1. NbPtIn (F-43m, #216): r2SCAN-L enthalpy of formation -0.5 eV/atom
2. AgZnPO4 (I-4, #82), (001) plane strained biaxially by +0.8%: PBEsol+U E_strain 0.292 meV/atom, mean in-plane stress (negative in compression) 0.422 GPa
3. CoNiCuSn2 (P3m1, #156), (11-20) plane strained biaxially by +2%: r2SCAN+rVV10 DOS near E_F (about ±0.2 eV) 0.554 states/eV per atom, E_strain 8.528 meV/atom, mean in-plane stress (negative in compression) 4.254 GPa
4. LaAuAgGe2 (I-4m2): r2SCAN-L DOS near E_F (about ±0.2 eV) 0.279 states/eV per atom
5. Sr5Mg (P-62m, #189), constrained to the Ca5Mg lattice: PBEsol ħω_p (directional average) 1.568 eV, in-plane Drude plasma frequency 1.641 eV, c-axis Drude plasma frequency 1.411 eV, directionally averaged resistivity–mean free path product 50.58 10⁻¹⁶ Ω m², ρλ figure of merit for basal-plane transport 53.16 10⁻¹⁶ Ω m², c-axis resistivity scaling figure of merit (ρ_0λ) 46.11 10⁻¹⁶ Ω m²
6. ordered Mg0.25Cd0.75Te (Pmm2, #25), +3.6% [001]/[010] shear strain: r2SCAN lowest zone-center optical phonon frequency (negative if imaginary) 33.83 cm^-1
7. Sr3Al2Se6 (I4/mmm, #139): TM atomic volume 27 Å3/atom
8. B33 NiTi (Cmcm, #63): HSE06 lowest zone-center optical phonon frequency (negative if imaginary) 162.5 cm^-1
9. Be4CdS5 (I-4m2, #119): HSE06 calculated electronic band gap 3.9 eV
10. CaBi (P63/mmc, #194), (0001) plane strained biaxially by +1.6%: LDA atomic volume 33 Å3/atom
11. Hf3Si3N8 (R-3m): r2SCAN (remark: without LO-TO splitting) ω_max(Γ) 916 cm^-1
12. ordered Cd0.5Zn0.5S (P3m1, #156), (0001) plane strained biaxially by -1%: r2SCAN+D3(BJ) calculated minimum direct band gap 1.851 eV
13. KClF2 (P63/mmc, #194): PBEsol static dielectric constant 6
14. CaLu2AlO (P4/mmm, #123): LAK DOS near E_F (about ±0.2 eV) 0.466 states/eV per atom
15. PdPt2Sb2 (R-3m, #166), uniaxially strained by +2% along [1-100]: optB86b-vdW DOS near E_F (about ±0.2 eV) 0.373 states/eV per atom
16. Se (C2/m, #12), at a pressure of 4 GPa: r2SCAN+D3(BJ) atomic volume 23 Å3/atom [measured: Se (P21/c) at ambient pressure: volume = 30.28 Å³/atom (diffraction)]